We ran RPBE on TiMoGe4 (P4/mmm, No. 123) and found that its DOS within ~0.2 eV of E_F is 0.376 states/eV per atom.
When rock-salt ZrB (Fm-3m) is calculated with TPSS, the DOS within ~0.2 eV of E_F is 0.584 states/eV per atom and the average Fermi velocity is 6.438 10⁵ m/s.
When Li2RhGa (F-43m, No. 216) is calculated with DFT (PBEsol), the DOS within ~0.2 eV of E_F is 0.326 states/eV per atom, the average Fermi velocity is 7.829 10⁵ m/s, the G_VRH is 39.21 GPa, the Hill Young's modulus E_H is 103.0 GPa, the elastic tensor component C11 is 116.3 GPa and the elastic tensor component C12 is 79.94 GPa.
When titanium nitride (TiN) (at 2.5 GPa) is calculated with DFT (PBEsol), the DOS within ~0.2 eV of E_F is 0.399 states/eV per atom, the average Fermi velocity is 7.380 10⁵ m/s, the G_VRH is 209.5 GPa, the Hill Young's modulus E_H is 513.7 GPa, the elastic tensor component C11 is 675.7 GPa and the elastic tensor component C12 is 131.1 GPa. In the lab, TiN (Fm-3m) at ambient pressure shows a shear modulus of 173 GPa (Brillouin scattering) and a Young's modulus of 343 GPa. In the lab, TiN (cubic, Fm-3m) at ambient pressure shows a C11 of 625 GPa and a C12 of 171 GPa.
When AlCu (P3m1, No. 156) is calculated with r2SCAN meta-GGA, the DOS within ~0.2 eV of E_F is 0.278 states/eV per atom, the intraband plasma frequency ω_p (isotropic average) is 6.826 eV, the Drude ħω_p (ab-plane component) is 6.824 eV, the Drude plasma frequency for light polarized along c is 6.830 eV, the orientationally averaged ρλ figure of merit is 10.70 10⁻¹⁶ Ω m² and the ρ_0λ within the basal plane is 10.75 10⁻¹⁶ Ω m².
We ran revPBE on B11 ZrAg and found that its DOS within ~0.2 eV of E_F is 0.556 states/eV per atom and its average Fermi velocity is 5.004 10⁵ m/s.
When TiWSi (P3m1, No. 156) is calculated with DFT (PBE), the DOS within ~0.2 eV of E_F is 0.570 states/eV per atom and the average Fermi velocity is 2.173 10⁵ m/s.
When B2 ruthenium aluminide (Pm-3m, No. 221) (+3% shear strain between [110] and [001]) is calculated with DFT (PBE), the DOS within ~0.2 eV of E_F is 0.811 states/eV per atom, the average Fermi velocity is 5.431 10⁵ m/s, the intraband plasma frequency ω_p (isotropic average) is 7.667 eV, the orientationally averaged ρλ figure of merit is 5.656 10⁻¹⁶ Ω m², the E_strained − E_unstrained is 4.799 meV/atom and the stress in shear is 3.785 GPa.
When iridium (Ir) (+5.4% shear strain between [001] and [110]) is calculated with r2SCAN meta-GGA, the DOS within ~0.2 eV of E_F is 0.891 states/eV per atom, the average Fermi velocity is 7.986 10⁵ m/s, the intraband plasma frequency ω_p (isotropic average) is 10.81 eV, the orientationally averaged ρλ figure of merit is 3.700 10⁻¹⁶ Ω m², the E_strained − E_unstrained is 36.57 meV/atom and the stress in shear is 15.31 GPa. In the lab, Ir (Fm-3m) shows a product of resistivity and mean free path of 3.8 10⁻¹⁶ Ω m² (film, 295 K, by Fuchs' model, Fuchs-Sondheimer fit of resistivity against thickness).
We ran rev-vdW-DF2 on TiCd (P4/nmm, No. 129) (+1% biaxial strain in the (001) plane) and found that its DOS within ~0.2 eV of E_F is 0.692 states/eV per atom, its average Fermi velocity is 3.246 10⁵ m/s and its mean in-plane stress σ_∥ (positive = tensile) is 1.407 GPa.
When CsCl-type RhIn is calculated with WC, the DOS within ~0.2 eV of E_F is 0.626 states/eV per atom and the average Fermi velocity is 3.956 10⁵ m/s.
We ran DFT (PBEsol) on ZrWAlC (P63mc, No. 186) and found that its DOS within ~0.2 eV of E_F is 0.454 states/eV per atom, its G_VRH is 116.5 GPa, its Hill Young's modulus E_H is 286.0 GPa, its elastic tensor component C11 is 312.3 GPa, its elastic tensor component C12 is 85.53 GPa and its elastic tensor component C13 is 118.6 GPa.
We ran DFT-LDA on rock salt scandium monosulfide (Fm-3m, No. 225) (+1.6% uniaxial strain along [001]) and found that its DOS within ~0.2 eV of E_F is 0.522 states/eV per atom and its average Fermi velocity is 7.234 10⁵ m/s.
We ran DFT (PBEsol) on MoPd3 (I4/mmm) (on the lattice of NbPd3) and found that its DOS within ~0.2 eV of E_F is 0.807 states/eV per atom, its average Fermi velocity is 3.573 10⁵ m/s, its intraband plasma frequency ω_p (isotropic average) is 4.558 eV, its Drude ħω_p (ab-plane component) is 5.223 eV, its Drude plasma frequency for light polarized along c is 2.785 eV and its orientationally averaged ρλ figure of merit is 9.783 10⁻¹⁶ Ω m².
We ran WC on TiP-type ZrAs (P63/mmc) (+1% biaxial strain in the (0001) plane) and found that its DOS within ~0.2 eV of E_F is 0.321 states/eV per atom, its E_strained − E_unstrained is 2.238 meV/atom and its mean in-plane stress σ_∥ (positive = tensile) is 1.770 GPa.
When beta-PdZn (P4/mmm, No. 123) is calculated with r2SCAN meta-GGA, the DOS within ~0.2 eV of E_F is 0.209 states/eV per atom and the average Fermi velocity is 11.18 10⁵ m/s.